DFT results

When Cu2GaBS4 (I-4, #82) is calculated with DFT (r2SCAN), the heat of formation is -0.6 eV atom⁻¹.
When NbMoCu (P4/nmm, #129) is calculated with PET-OMat-S (machine-learned potential), the minimum optical phonon frequency ω_min at the Γ point (imaginary modes negative) is 88.55 1/cm.
When CaAgZnSi2 (I-4m2) is calculated with HSEsol, the N(E) within ~0.2 eV of E_F is 0.152 states/eV per atom, the G_H is 53.98 GPa, the modulus of elasticity (Hill average) is 133.6 GPa, the c11 is 149.9 GPa, the c12 is 40.26 GPa and the c13 is 53.68 GPa.
We ran HSEsol on LiAgInCl3 (Imm2) (remark: doubtful: it includes the strain energy of another functional's geometry) and found that its enthalpy of mixing ΔH_mix from the Immm end members Li2InCl3 and Ag2InCl3 is 3.465 meV/atom.
We ran optPBE-vdW on CsAuH3 (I4/mmm, #139) and found that its average volume per atom is 19 A^3/atom.
When MgPb2SnSe4 (C2/m) (at 2 GPa) is calculated with hybrid DFT (HSE06), the computed energy gap is 0.6 eV.
We ran DFT (LDA) on Au4Cd2Sn3BiSb2 (I-42m, #121) and found that its heat of formation is 0.0 eV atom⁻¹.
When CaMn2P2 (I4/mmm) is calculated with DFT (LDA), the N(E) within ~0.4 eV of E_F is 0.873 states/eV per atom, the spin polarization near the Fermi level is -22.37 % and the maximum local spin moment is 0.826 μB. When CaMn2P2 (P-3m1) is measured, the ordered moment is 4.2 μB (single crystal, for Mn, 6 K, single-crystal neutron diffraction).
When SrPd2Pt2Ag (Imm2, #44) is calculated with DFT (r2SCAN), the ρ_calc is 11.97 g/cm³, the average nearest-neighbor distance is 2.839 Å, the lattice parameter a is 5.364 Å, the b is 5.409 Å, the cell parameter along the c axis is 7.633 Å and the Pd–neighbour distance averaged over the 6 closest atoms is 2.699 Å.
We ran BEEF-vdW on LaScCu2 (P4/mmm, #123) and found that its N(E) within ~0.2 eV of E_F is 0.941 states/eV per atom and its average Fermi velocity is 3.625 10⁵ m/s.
We ran r2SCAN+SOC on ScWF6 (Fm-3m, #225) and found that its heat of formation is -3.0 eV atom⁻¹.
We ran PET-OMat-S (machine-learned potential) on B2 rhodium aluminide (Pm-3m, #221) (remark: without LO-TO splitting) and found that its top zone-centre optical mode is 273 1/cm.
When Ta2WSiC4 (P3m1) (-0.8% biaxial strain in the (0001) plane) is calculated with hybrid DFT (HSE06), the computed energy gap is 0.0 eV.
We ran MS2 on Co4PtAl5 (P4/mmm, #123) (+3.38% shear, axes [110] and [001]) and found that its N(E) within ~0.2 eV of E_F is 0.251 states/eV per atom.
We ran DFT-PBEsol on copper indium disulfide (Pmn21, #31) and found that its K_0 is 72 GPa. As measured, CuInS2 (I-42d) has a bulk modulus of 75 GPa.
We ran Stillinger-Weber (force field) on Cd2Zn3S2Se3 (R3m, #160) ((11-20) biaxial strain, ε = -1%) and found that its minimum optical phonon frequency ω_min at the Γ point (imaginary modes negative) is 46.68 1/cm.
We ran DFT-PBEsol on Ca3AsBrCl2 (P4/mmm, #123) (in the Ca3SbBrCl2 lattice) and found that its ε_s is 17.
When Zn2TaN3 (Cmc21, #36) is calculated with hybrid DFT (HSE06), the average volume per atom is 13 A^3/atom.
We ran rev-vdW-DF2 on L11 PtCu (R-3m) (at 6 GPa) and found that its minimum optical phonon frequency ω_min at the Γ point (imaginary modes negative) is 115.3 1/cm.
We ran GFN1-xTB (tight binding) on Bi4SeTe5 (R-3m) (-0.8% uniaxial strain along [1-100]) (remark: without LO-TO splitting) and found that its top zone-centre optical mode is 214 1/cm.
When Ti4Zn (I4/mmm, #139) is calculated with DFT-PBEsol, the intrinsic resistivity at 300 K is 58 uOhm cm.
We ran B3PW91 on strontium disulfide (Immm, #71) and found that its computed smallest direct gap is 3.130 eV.
We ran PET-MAD-S 1.6 (machine-learned potential) on HfW2VC4 (I4/mmm, #139) and found that its heat of formation is -0.3 eV atom⁻¹.
When L12 niobium trialuminide is calculated with hybrid DFT (HSE06), the average volume per atom is 16 A^3/atom.
When nickel monoaluminide (P213, #198) is calculated with SevenNet-l3i5 (machine-learned potential), the minimum optical phonon frequency ω_min at the Γ point (imaginary modes negative) is 149.8 1/cm.
We ran HSE06+D3(BJ) on MoO2 (R3m) and found that its average volume per atom is 11 A^3/atom. Measurements on MoO2 (P21/c) find a volume of 10.83 Å³/atom (diffraction).
We ran DFT (r2SCAN) on Hg3SSe2 (P3m1, #156) (remark: without LO-TO splitting) and found that its top zone-centre optical mode is 264 1/cm.
When BiSb3Se6 (Cm) is calculated with PET-OMAD-S+D3(BJ) (machine-learned potential), the minimum optical phonon frequency ω_min at the Γ point (imaginary modes negative) is 47.87 1/cm.
When PtCu3Ag2 (P-3m1, #164) (in the NiCu3Ag2 lattice) is calculated with r2SCAN+rVV10, the N(E) within ~0.2 eV of E_F is 0.299 states/eV per atom.
We ran DFT-PBEsol on MgCd3Zn3Se7 (R3m, #160) and found that its minimum optical phonon frequency ω_min at the Γ point (imaginary modes negative) is 20.88 1/cm, its lattice thermal conductivity at 300 K, averaged over x, y and z is 4.711 W/(m K), its phonon thermal conductivity perpendicular to the c-axis at 300 K is 5.170 W/(m K), its κ_L along the c axis at 300 K is 3.795 W/(m K) and its average lattice thermal conductivity of the isotopically pure crystal at 300 K is 4.828 W/(m K).
When Ti3MoSi2 (Fmm2, #42) (ε_[010] = -1%, uniaxial) is calculated with MACE-MPA-0 (machine-learned potential), the strain energy is 1.006 meV/atom and the uniaxial stress σ (positive in tension) is -2.187 GPa.
We ran DFT-PBEsol on WMn2Ga (Fm-3m, #225) and found that its heat of formation is -0.1 eV atom⁻¹.